* NiTe, 2D sheet, in-plane εxx = εyy = +1.2%: GGA-PBE mean density of states in a window of roughly ±0.2 eV centred on EF 0.926 states/eV per atom, mean in-plane 2D stress (positive = tensile) 0.565 N/m
* NiCu3 [R-3m, #166], (0001)-plane biaxial strain: +1%: GGA-PBE (remark: doubtful) lattice strain Δd/d0 of the (0001) planes -0.712 %
* ordered Mg0.5Hg0.5S [P-4m2, #115]: DFT-LDA hole effective mass (harmonic mean over directions) 0.297 mₑ
* MoSnO4 [Cmmm], +2.4% shear strain between [010] and [100]: GGA-PBE calculated band-gap energy 0.00 eV
* Ti2GeO6 [C222, #21]: GGA-PBEsol (remark: doubtful) hole effective mass (harmonic mean over directions) 2.279 mₑ
* Ni2PI [Cm, #8], (001)-plane biaxial strain: +1.2%: PBE+SOC calculated band-gap energy 0.00 eV
* CaGa2Al2 [C2/m, #12], constrained to the SrGa2Al2 lattice: GGA-PBEsol mean nearest-neighbor separation 2.728 Å, average of the 16 shortest interatomic distances from the Ca site 3.445 Å
* TaSiC2 [P3m1, #156]: GGA-PBEsol mean density of states in a window of roughly ±0.2 eV centred on EF 0.484 states/eV per atom, mean carrier speed at the Fermi energy 3.344 10⁵ m/s
* HS [P4_12_12, #92]: r²SCAN calculated smallest valence-to-conduction band gap at the same k-point 3.973 eV
* Ba2ZnSb2 [Ibam], -0.5% biaxial strain in the (001) plane: GGA-PBEsol cell volume per atom 34.3 A^3/atom; vs lab value: unstrained Ba2ZnSb2 (Ibam): volume = 35.37 Å³/atom (200 K, diffraction)
* HfNb2N3 [P-3m1]: r²SCAN lattice parameter a 3.139 Å, lattice constant c 7.726 Å, ρ 10.24 g/cc, mean nearest-neighbor separation 2.214 Å
* CaCoNiAs2 [I-4m2, #119]: r²SCAN net magnetization 0.33 μB per atom
* BaPbHf2O6 [Pmm2, #25], uniaxial strain ε = +1.6% along [001]: SCAN (remark: doubtful) hole effective mass (harmonic mean over directions) 1.802 mₑ
* ordered Si0.5Sn0.5 [P-3m1, #164]: GGA-PBE cell volume per atom 27.5 A^3/atom
* EuTiO3 [Pm-3m], +2.4% biaxial strain in the (110) plane, other dimensions held: GGA-PBEsol mean nearest-neighbor separation 2.123 Å, shortest Ti nearest-neighbour distance 1.963 Å, first-shell Ti bond distance (max.) 1.986 Å
* Ga3AlN4 [P3m1], +2% uniaxial strain along [0001], other dimensions held: DFT-LDA calculated band-gap energy 1.93 eV; vs lab value: Ga3AlN4 (alloy, P63mc): band gap = 3.95 eV (film, 106 nm, 300 K, spectroscopic ellipsometry)
* CoSi3P3 [P2_1, #4]: GGA-PBE cell volume per atom 15.5 A^3/atom
* BaLi2S2 [P-3m1]: GGA-PBEsol E_f -1.62 eV per atom
* ZrSi5N8 [Pm]: HSE06@PBE calculated smallest valence-to-conduction band gap at the same k-point 4.079 eV
* AlBAs2 [C2/m, #12], constrained to the AlBSb2 lattice: rev-vdW-DF2 calculated band-gap energy 0.00 eV
* CuAu-I ordered In0.5Ga0.5As, at 3 GPa: GGA-PBEsol lattice parameter a 4.085 Å, lattice constant c 5.817 Å, ρ 5.720 g/cc, mean nearest-neighbor separation 2.475 Å, shortest As nearest-neighbour distance 2.441 Å, first-shell As bond distance (max.) 2.578 Å
* Cd6SSe4Te [P3m1]: Stillinger-Weber (force field) (remark: without LO-TO splitting) maximum zone-center phonon frequency (no LO-TO splitting) 353 cm-1
* K2PdF4 [P4/mmm, #123]: GGA-PBEsol arithmetic mean of the Voigt and Reuss shear moduli 13.07 GPa, Young's modulus E in the Hill approximation 33.13 GPa, elastic stiffness constant C11 48.27 GPa, elastic stiffness constant C12 11.72 GPa, elastic stiffness constant C13 13.11 GPa
* RuNiAg2 [R3m, #160]: GGA-PBE ρ 10.38 g/cc, mean nearest-neighbor separation 2.624 Å, lattice parameter a 2.758 Å, lattice constant c 27.36 Å, average of the 12 shortest interatomic distances from the Ag site 2.833 Å
* Ba2TiPbO6 [Amm2, #38]: r²SCAN effective mass of electrons 0.50 mₑ
* Ta2Mo2Ge3Si5 [Amm2]: GGA-PBEsol mean density of states in a window of roughly ±0.4 eV centred on EF 0.279 states/eV per atom
* Ag2Cu3InSn2 [Pm, #6]: r²SCAN lattice parameter a 5.356 Å, lattice constant b 4.192 Å, lattice constant c 6.465 Å, ρ 8.750 g/cc, mean nearest-neighbor separation 2.649 Å, cell angle beta (conventional cell) 97.37 °
* W2MoGe3Si3 [I4mm, #107], (001)-plane biaxial strain: +1%: WC (remark: doubtful: the average over energy may be far from the value at the Fermi level itself, and can even change the other way) mean density of states in a window of roughly ±0.2 eV centred on EF 0.159 states/eV per atom
* Ti3VO8 [C222, #21], uniaxial strain ε = -2% along [100]: GGA-PBEsol cell volume per atom 11.2 A^3/atom
* Mn4H5 [P-42m, #111], constrained to the Ti4H5 lattice: GGA-PBE net magnetization 1.46 μB per atom
* NbW2MoSe8 [P-6m2, #187], (0001)-plane biaxial strain: -1.5%: PBE+D3(BJ) mean density of states in a window of roughly ±0.4 eV centred on EF 0.233 states/eV per atom, energy relative to the unstrained structure 6.524 meV/atom, average in-plane stress (σxx + σyy)/2 (tensile > 0) -3.440 GPa
* ordered Sn0.25Si0.25Ge0.5 [P-4m2, #115], +3.6% strain along [001], no Poisson relaxation: PET-MAD-S 1.6 (machine-learned potential) (remark: without LO-TO splitting) maximum zone-center phonon frequency (no LO-TO splitting) 368 cm-1